{"compound": "LaLuO3", "space_group": "Pnma", "system": "Y substituting for Lu, 1 in 8", "method": "HSE06", "theoretical width of the largest electronic gap close to EF [eV]": 6.359, "theoretical occupied-unoccupied gap [eV]": 6.359, "experiment": "LaLuO3 (Pnma): optical gap = 5.6 eV (at an unstated temperature, on a single crystal)"}
{"compound": "CoFeNiO4", "space_group": "Imma, orthorhombic", "method": "HISS", "theoretical width of the largest electronic gap close to EF [eV]": 3.023, "theoretical occupied-unoccupied gap [eV]": 3.023, "largest on-site spin moment [μ_B]": 4.051}
{"compound": "In2Ga2PAs3", "space_group": "P-4m2, tetragonal", "system": "Pb_Ga, 1/8 substitution", "method": "HSE06", "theoretical width of the largest electronic gap close to EF [eV]": 0.434, "theoretical occupied-unoccupied gap [eV]": 0.000}
{"compound": "CrSiTe3", "space_group": "R-3, rhombohedral", "system": "Ge_Si, 1/6 substitution", "method": "LDA", "theoretical width of the largest electronic gap close to EF [eV]": 0.407, "theoretical occupied-unoccupied gap [eV]": 0.407, "experiment": "undoped CrSiTe3 (layered rhombohedral R-3): band gap = 0.4 eV (single crystal, 300 K, UV-visible absorption)"}
{"compound": "AgCrTiS4", "space_group": "P2", "system": "neutral S vacancy (next to 2 Ag, 1 Cr and 2 Ti), 28-atom cell", "method": "HSE06", "theoretical width of the largest electronic gap close to EF [eV]": 0.689, "theoretical occupied-unoccupied gap [eV]": 0.689, "net spin magnetic moment per cell [μ_B]": 12, "largest on-site spin moment [μ_B]": 3.238}
{"compound": "Ca7Mg2SN5", "space_group": "P1, triclinic", "system": "well-separated dopants", "method": "r²SCAN", "theoretical width of the largest electronic gap close to EF [eV]": 1.082, "theoretical occupied-unoccupied gap [eV]": 0.540}
{"compound": "CaMgSc4O8", "space_group": "R3m, rhombohedral", "system": "Ag_Ca, 1/4 substitution", "method": "evGW0@r2SCAN", "theoretical width of the largest electronic gap close to EF [eV]": 2.724, "theoretical occupied-unoccupied gap [eV]": 2.619}
{"compound": "SrV3O7", "space_group": "Pmmn, orthorhombic", "method": "HSE06", "remark": "doubtful", "theoretical width of the largest electronic gap close to EF [eV]": 3.643}